DFT results

Crystal	Symmetry	Method	Calculated bandgap energy [eV]	observed
lanthanum scandate	R3c	evGW0@PBEsol	6.9	LaScO3 (Pnma): band gap 6.0 eV (onset of optical conductivity)
MgCu2SiOTe3	Cm	HSE06 hybrid DFT	0.8	-